revPBE+D3(BJ) gives beta-tridymite silica in P63/mmc a cell volume per atom of 17.2 A^3/atom. Measurements on it find a volume of 15.23 Å³/atom (diffraction).
DFT-LDA gives zinc-blende CdS in F-43m a cell volume per atom of 24.1 A^3/atom. Measurements on it find a volume of 24.81 Å³/atom (diffraction).
rev-vdW-DF2 gives W2Se3Te in C2/m a cell volume per atom of 21.8 A^3/atom.
MACE-MPA-0 (machine-learned potential) predicts that trigonal Gd3Sc4InO12 in P3m1 has a cell volume per atom of 12.7 A^3/atom.
MACE-MPA-0 (machine-learned potential) gives MgZnS2 in P-4m2 a cell volume per atom of 21.7 A^3/atom.
DFT (PBEsol) gives CsCdI2Br in P4/mmm a cell volume per atom of 38.3 A^3/atom.
PET-OMat-S+D3(BJ) (machine-learned potential) predicts that Ga5Sb3PAs in P1 has a cell volume per atom of 25.6 A^3/atom.
MACE-MPA-0 (machine-learned potential) predicts that rhombohedral Hf2CO in R-3m has a cell volume per atom of 12.2 A^3/atom.